Computed values

At the DFT (r2SCAN) level, Ag1 La2 Ni2 (Cmmm) shows a volume per atom of 22.0 Å³/atom.
According to r2SCAN+rVV10, La2Sc2O5 (Imma) has a volume per atom of 14.4 Å³/atom.
According to DFT (r2SCAN), Ga2 O1 Y6 (P21/c) has a volume per atom of 24.9 Å³/atom.
According to DFT (PBEsol), beta-YAl3 (R-3m) has a volume per atom of 19.0 Å³/atom.
According to DFT (r2SCAN), Ca1 Cu2 O3 (Pmmn) has a volume per atom of 12.2 Å³/atom.
At the r2SCANh level, Ag1 Li16 S32 Tl15 Zn16 (P1) shows a volume per atom of 20.9 Å³/atom.
According to BEEF-vdW, Co3 Zr7 (P63mc) has a volume per atom of 19.5 Å³/atom.
According to r2SCAN+rVV10, calcium metaniobate (Fm-3m) has a volume per atom of 13.5 Å³/atom. Experiment gives CaNb2O6 (Pbcn) a volume of 12.41 Å³/atom (diffraction).
According to DFT (r2SCAN), Rh1 Sb1 Tm1 (Pnma) has a volume per atom of 20.5 Å³/atom.
At the DFT (r2SCAN) level, Pt5 Rh2 (C2/m) shows a volume per atom of 14.9 Å³/atom.
At the r2SCAN+rVV10 level, Li2 Pt1 Sb1 (F-43m) shows a volume per atom of 15.5 Å³/atom.
According to DFT (r2SCAN), RbO2 (Immm) has a volume per atom of 19.6 Å³/atom. Measurements on RbO2 (I4/mmm) find a volume of 21.23 Å³/atom (diffraction).